{"compound": "CoNi2Cu3", "space_group": "Pmmm", "system": "(110) surface plane, t_film = 8.2 Å", "method": "DFT-PBE", "net magnetization [Bohr magnetons per atom]": 0.48}
{"compound": "Cu2AlGaO4", "space_group": "P-3m1", "system": "(11-20) surface plane, t_film = 7.4 Å", "method": "DFT-PBE", "average nearest-neighbor distance ⟨d_NN⟩ [angstrom]": 1.859, "slab thickness between the outermost nuclei [angstrom]": 6.167, "minimum interatomic distance [angstrom]": 1.780}
{"compound": "In2Ga2S3Te", "space_group": "Cm", "system": "atomically thin sheet, thickness 1 layer", "method": "PBE+D3(BJ)", "cleavage energy [J m-2]": 0.26}
{"compound": "CoCuAl2", "space_group": "Cmmm", "system": "lithium incorporated on the copper sublattice (next to 6 Al and 4 Co), sublattice concentration 1/9", "method": "DFT (LDA)", "remark": "doubtful", "DOS near E_F (about ±0.4 eV) [states/eV per atom]": 0.623}
{"compound": "Y4P2Se3", "space_group": "P-6m2", "method": "DFT-PBEsol", "formation energy from the elements [eV/atom]": -1.39}
{"compound": "thenardite (sodium sulfate)", "method": "HSE06@PBE", "computed E_g [eV]": 7.01}
{"compound": "TaMoS3Te", "space_group": "P3m1", "system": "neutral S vacancy (site 3 of 3), 24-atom cell", "method": "PBE+D3(BJ)", "mean outward NN displacement Δr around the defect [angstrom]": -0.016, "displacement d_max of the most displaced host atom [angstrom]": 0.054}
{"compound": "antiperovskite Ca3NSb", "method": "DFT-r2SCAN", "computed E_g [eV]": 0.75}
{"compound": "Cu3Au-type PtCu3", "system": "(111) surface plane, t_film = 6.5 Å", "method": "DFT-PBEsol", "remark": "doubtful: it includes the strain energy of another functional's geometry", "surface energy [J m-2]": 1.73}
{"compound": "Fe3Si", "space_group": "Fm-3m", "system": "(110) surface, 9.9 Å film", "method": "DFT-r2SCAN", "DOS near E_F (about ±0.2 eV) [states/eV per atom]": 0.740, "spin polarisation near the Fermi level [%]": -34.08, "highest spin moment of any atom [Bohr magnetons]": 2.849}
{"compound": "TiZrPTe2", "system": "neutral tellurium on the phosphorus site in a sheet, simulation box of 35 atoms", "method": "DFT-PBEsol", "vertical height h between the lowest and highest atoms [angstrom]": 6.660, "mean outward NN displacement Δr around the defect [angstrom]": 0.252, "displacement d_max of the most displaced host atom [angstrom]": 0.349}
{"compound": "double perovskite Ba2CaMoO6", "system": "(110) surface plane, t_film = 11.8 Å", "method": "DFT-PBE", "IP [eV]": 4.91}
{"compound": "sodium lanthanum oxide", "space_group": "I4_1/amd", "system": "cadmium incorporated on the sodium sublattice, sublattice concentration 1/8", "method": "DFT-PBEsol", "remark": "doubtful", "net μ_spin per cell [Bohr magnetons]": 0.002, "highest spin moment of any atom [Bohr magnetons]": 0.000}
{"compound": "2H-gold", "system": "(0001) surface plane, t_film = 7.3 Å", "method": "DFT (LDA)", "remark": "doubtful: it includes the strain energy of another functional's geometry", "surface energy [J m-2]": 1.63, "observed": "Au (Fm-3m): mean surface energy = 1.39 J/m² (polycrystal)"}
{"compound": "scandium(III) telluride", "system": "arsenic incorporated on the tellurium sublattice (6-fold site) in a sheet, doped with 8.33% arsenic", "method": "DFT-PBE", "remark": "doubtful: the moment doesn't fit the electron count, so bands are partly filled on this k-mesh", "net μ_spin per cell [Bohr magnetons]": 0.532, "highest spin moment of any atom [Bohr magnetons]": 0.106}
{"compound": "PtIn2", "space_group": "Fm-3m", "system": "(111) surface, 7.5 Å film", "method": "DFT-PBE", "surface energy [J m-2]": 0.70}
{"compound": "TiNbAl6", "space_group": "Cmmm", "system": "neutral niobium on the titanium site, 48 atoms per supercell, pure elements as reference", "method": "DFT-r2SCAN", "formation energy [eV]": -0.19}
{"compound": "PbCdTe2", "system": "neutral vacant lead site in a sheet, 36 atoms per supercell, pure elements as reference", "method": "DFT-r2SCAN", "remark": "doubtful: it includes the strain energy of another functional's geometry", "formation energy [eV]": 0.56}
{"compound": "Fe2SeTe", "space_group": "P-6m2", "system": "(11-20) surface, 6.0 Å film", "method": "DFT-PBE", "net magnetization [Bohr magnetons per atom]": 1.11}
{"compound": "Si6C5Ge", "space_group": "Pmm2", "method": "DFT-r2SCAN", "DOS near E_F (about ±0.4 eV) [states/eV per atom]": 0.072}
{"compound": "Ga2Al4As2PSb3", "space_group": "Pm", "method": "DFT-PBEsol", "ρ [g/cm³]": 4.341, "average nearest-neighbor distance ⟨d_NN⟩ [angstrom]": 2.493, "cell parameter a [angstrom]": 7.180, "unit-cell parameter b [angstrom]": 4.152, "unit-cell edge length c [angstrom]": 10.18, "conventional unit-cell parameter β [deg]": 90.04}
{"compound": "Ga4Al2AsP5", "space_group": "P1", "method": "DFT-r2SCAN", "mean nearest-neighbour (NN) distance of arsenic for a coordination number of 4 [angstrom]": 2.433}
{"compound": "Hf2SnS3Se3", "space_group": "Cm", "system": "atomically thin sheet, thickness 1 layer", "method": "PBE+D3(BJ)", "cleavage energy [J m-2]": 0.37}
{"compound": "Sr2Cu6P5", "space_group": "I4/mmm", "method": "PET-OMAD-S (machine-learned potential)", "average volume per atom [Å3/atom]": 15.3, "observed": "volume = 16.06 Å³/atom (293 K, diffraction)"}